First-principles data

r²SCAN+rVV10 predicts that Be substituting for Si in Fe5Si3 (P63/mcm) (1 in 12) has a D(E) averaged from about 0.4 eV below to about 0.4 eV above EF of 0.664 states/eV per atom, a spin polarization near the Fermi level of -59.78 %, a total spin magnetic moment of the cell of 39.08 μ_B and a maximum site-projected spin moment of 2.774 μ_B.
rVV10 gives NpOI (P4/nmm) a lattice parameter a of 4.064 angstrom, a cell parameter along the c axis of 9.076 angstrom, a theoretical density of 8.417 g/cm3, a mean NN distance of 2.703 angstrom and an average interlayer spacing of 9.076 angstrom. In experiments on it, a = 4.051, c = 9.193 Å (diffraction).
DFT-PBEsol gives an arsenic substitutional on antimony (As_Sb) in AuZr3Hf3Sb2 (P31m) (substituted fraction x = 1/6) a D(E) averaged from about 0.4 eV below to about 0.4 eV above EF of 0.634 states/eV per atom.
DFT (LDA) predicts that a rhodium substitutional on hafnium (Rh_Hf) in AlB2-type hafnium diboride (P6/mmm) (substituted fraction x = 1/8) has a D(E) averaged from about 0.4 eV below to about 0.4 eV above EF of 0.213 states/eV per atom.
DFT (LDA) gives an yttrium substitutional on titanium (Y_Ti) in gamma-CuTi-type AgTi (substituted fraction x = 1/16) a D(E) averaged from about 0.4 eV below to about 0.4 eV above EF of 0.612 states/eV per atom.
DFT-HSE06 gives the (100) surface of SrCa4S5 (C2/m) (17.5 Å film) a calculated band gap Eg of 2.21 eV.
r²SCAN+rVV10 predicts that the (100) facet of Ga2Ni5Si (I4/mmm) (d_slab = 7.3 Å) has a D(E) averaged from about 0.2 eV below to about 0.2 eV above EF of 0.703 states/eV per atom.
MS1 predicts that SiO2 (C2/c) has a calculated maximum gap around the Fermi energy of 6.447 eV and a calculated gap between the highest occupied and lowest unoccupied levels of 6.447 eV. In the lab, SiO2 (amorphous, fused silica) shows a band gap of 9.0 eV (298 K).
BLYP gives a palladium substitutional on iridium (Pd_Ir) in CuIr2Ta (I4/mmm) (substituted fraction x = 1/16) (remark: doubtful: it includes the strain energy of another functional's geometry) a ΔE_sub of 0.14 eV.
DFT-HSE06 gives Nb5Au (P-1) an average volume per atom of 17.8 Å3/atom.
DFT-PBEsol predicts that a (010) film of TiRh2 (about 12 Å thick, with Mn for the outermost Ti) has a workfunction of 4.92 eV.
AM05 gives Pb2CN2Br2 (C2/m) (remark: doubtful: it includes the strain energy of another functional's geometry) a formation energy from the elements of -0.37 eV/atom.